First-principles data

C3H12InN (R3m) by rVV10 (remark: doubtful) -> atomic volume 10 Å3/atom
Zn5Cd2Te7 (R3m) by Stillinger-Weber (force field) -> atomic volume 30 Å3/atom
C2N2S3 (Pnma), at 2 GPa by r2SCAN+D3(BJ) -> atomic volume 17 Å3/atom; vs experiment: C2N2S3 (Pnma) at ambient pressure: volume 20.20 Å³/atom (diffraction)
AgAlO2 (Pna21), +0.5% biaxial strain in the (001) plane by DFT-PBEsol -> atomic volume 13 Å3/atom; vs experiment: unstrained AgAlO2 (Pna21): volume 12.73 Å³/atom (diffraction)
Mo2SSe3 (P3m1), +1.5% biaxial strain in the (0001) plane by PET-OMat-S+D3(BJ) (machine-learned potential) -> atomic volume 20 Å3/atom
RuCsRb2F6 (Fm-3m) by DFT-PBEsol -> atomic volume 21 Å3/atom
Pt4FePd3 (P4/mmm) by PET-OMat-S (machine-learned potential) -> atomic volume 15 Å3/atom
C14H12F12I2N2 (P-1) by rVV10 -> atomic volume 12 Å3/atom; vs experiment: volume 12.08 Å³/atom (90 K, diffraction)
SnNi4 (R-3m) by DFT-HSE06 (remark: doubtful) -> atomic volume 14 Å3/atom
NbCs3O4 (I-42m) by DFT-HSE06 -> atomic volume 28 Å3/atom
CrNb2TaN4 (R3m) by PET-OMat-S (machine-learned potential) -> atomic volume 10 Å3/atom
BeCu2GeO4 (I-4) by DFT-PBEsol -> atomic volume 10 Å3/atom
Mg2YAl (Fm-3m) by PET-OMAD-S (machine-learned potential) -> atomic volume 22 Å3/atom
Zr5N4 (R-3m), at 5 GPa by DFT-r2SCAN -> atomic volume 13 Å3/atom
Mn6Mo2NbSi3 (C2/m) by DFT-PBEsol -> atomic volume 12 Å3/atom
ZrTeSe (P-3m1) by rVV10 -> atomic volume 29 Å3/atom
Al3Ag7 (C2/m) by DFT-r2SCAN -> atomic volume 17 Å3/atom
Ga2Nb2Fe (P4/mbm) by DFT-r2SCAN -> atomic volume 16 Å3/atom
Ga2In3Sc2N7 (I4mm), at 6 GPa by DFT-PBEsol -> atomic volume 11 Å3/atom
Sn2Te3 (R-3m), +3.6% biaxial strain in the (0001) plane by rev-vdW-DF2 -> atomic volume 32 Å3/atom
In2S3 (diindium trisulfide) (R-3c), -0.75% uniaxial strain along [0001] by PET-OMat-S (machine-learned potential) -> atomic volume 23 Å3/atom; vs experiment: unstrained In2S3 (R-3c): volume 21.83 Å³/atom (diffraction)
Ni2MnAlC (P4/mmm) by DFT-r2SCAN -> atomic volume 11 Å3/atom
Ag2In4BiSbSe4 (C222) by BEEF-vdW -> atomic volume 33 Å3/atom
CaZn2O3 (P3m1) by DFT (LDA) -> atomic volume 13 Å3/atom